formula, symmetry, theory, formation energy [eV per atom], experimental value
V3Ta2Al, P4/mmm, PBEsol, -0.07, -
Ni2Ge3, C2/c, PET-OMat-S (machine-learned potential), -0.14, -
Co4NiCu, P-6, PET-OMat-S (machine-learned potential), 0.07, -
Pd2In3, P63/mmc, r2SCAN, -0.43, "Pd2In3 (P-3m1): formation enthalpy = -285 kJ/mol (300 K, high-temperature direct drop calorimetry)"
K2Se5, C2/m, RPA@r2SCAN, -0.66, -
YNi3B2, P6/mmm, SevenNet-0 (machine-learned potential), -0.52, -
ordered Ga0.6Al0.4P0.8Sb0.2, Imm2, PET-OMAD-S (machine-learned potential), -0.36, -
SbS2H, R3m, RPA@r2SCAN, 0.44, -